Calculated properties

[PBE+D3(BJ)] ZrHf2Se6 (space group P-31m, trigonal): cell volume per atom = 24 Å³/atom
[PET-OMat-S (machine-learned potential)] SnGa2Pt9 (space group P-3m1, trigonal): cell volume per atom = 16 Å³/atom
[PET-OMAD-S (machine-learned potential)] SnSi4Ge2C3 (space group Cm, monoclinic): cell volume per atom = 15 Å³/atom
[DFT (PBE)] GeSiN2O (space group P2_1, monoclinic): cell volume per atom = 13 Å³/atom
[WC] corundum-type Ti2O3 (space group R-3c): cell volume per atom = 10 Å³/atom [experimental value: volume = 10.44 Å³/atom (diffraction)]
[MEAM (force field)] MnCo (space group R-3m, rhombohedral): cell volume per atom = 12 Å³/atom
[DFT (r2SCAN)] WSiGe (space group Pmmn, orthorhombic): cell volume per atom = 14 Å³/atom
[DFT (LDA)] chalcopyrite GaCuSe2 (space group I-42d, tetragonal): cell volume per atom = 21 Å³/atom [experimental value: volume = 21.76 Å³/atom (293 K, diffraction)]
[DFT (PBEsol)] Co2NiCu (space group I4/mmm): cell volume per atom = 11 Å³/atom
[DFT (PBE)] Ni2BaAs2 (space group C2/m, monoclinic): cell volume per atom = 21 Å³/atom
[PET-OMAD-S+D3(BJ) (machine-learned potential)] Sb2SeTe2 (space group R3m, rhombohedral): cell volume per atom = 28 Å³/atom [experimental value: Sb2SeTe2 (R-3m): volume = 30.32 Å³/atom (302 K, diffraction)]
[PET-MAD-S 1.6 (machine-learned potential)] ordered TaAs0.75P0.25 (space group C2, monoclinic): cell volume per atom = 17 Å³/atom
[rigid-ion Morse (force field)] ordered ZnSn0.5Ge0.5O3 (space group R3, rhombohedral): cell volume per atom = 10 Å³/atom
[DFT (PBEsol)] rhombohedral TiBaO3: cell volume per atom = 13 Å³/atom [experimental value: volume = 12.84 Å³/atom (diffraction)]
[DFT (LDA)] zinc-blende GaAs (space group F-43m): cell volume per atom = 22 Å³/atom [experimental value: volume = 22.59 Å³/atom (diffraction)]
[DFT (r2SCAN)] YScCu2 (space group P4/mmm): cell volume per atom = 19 Å³/atom
[DFT (LDA)] Al2NiTa (space group I-4m2, tetragonal): cell volume per atom = 14 Å³/atom
[DFT (PBE)] ordered SrHf0.5Zr0.5O3 (space group I4/m, tetragonal): cell volume per atom = 14 Å³/atom
[DFT (PBEsol)] Na2SeO4 (space group Fddd, orthorhombic): cell volume per atom = 14 Å³/atom [experimental value: volume = 13.94 Å³/atom (diffraction)]
[PET-OMat-S (machine-learned potential)] ordered In0.8Al0.2Sb (space group R3m, rhombohedral): cell volume per atom = 35 Å³/atom
[DFT (PBEsol)] NiAs-type VP: cell volume per atom = 13 Å³/atom [experimental value: volume = 13.62 Å³/atom (diffraction)]
[SevenNet-0 (machine-learned potential)] SnHfO4 (space group P2_1/m, monoclinic): cell volume per atom = 12 Å³/atom
[SevenNet-l3i5 (machine-learned potential)] VYSi2 (space group Pmc2_1, orthorhombic): cell volume per atom = 18 Å³/atom
[MACE-MPA-0 (machine-learned potential)] ordered Ta0.25Nb0.75Cr2 (space group P3m1, trigonal): cell volume per atom = 14 Å³/atom
[PET-OMat-S (machine-learned potential)] Ag3NaSb4Se7S (space group R3m, rhombohedral): cell volume per atom = 24 Å³/atom
[DFT (PBEsol)] Al5PAs4 (space group Imm2): cell volume per atom = 22 Å³/atom
[DFT (PBEsol)] NbTaN (space group P3m1, trigonal): cell volume per atom = 13 Å³/atom
[MACE-MPA-0 (machine-learned potential)] AlB2-type YB2 (space group P6/mmm, hexagonal): cell volume per atom = 12 Å³/atom [experimental value: volume = 12.12 Å³/atom (diffraction)]
[PET-MAD-S 1.6 (machine-learned potential)] PbNaKP2 (space group P-4m2, tetragonal): cell volume per atom = 32 Å³/atom
[RPBE] ordered In0.5Ga0.5P0.5As0.5 (space group Pmn2_1, orthorhombic): cell volume per atom = 26 Å³/atom
[DFT (PBE)] Cs3OCl (space group P6_3/mmc, hexagonal): cell volume per atom = 39 Å³/atom [experimental value: Cs3OCl (Pnma): volume = 34.30 Å³/atom (diffraction)]
[DFT (PBEsol)] TiZrN (space group Cmmm, orthorhombic): cell volume per atom = 14 Å³/atom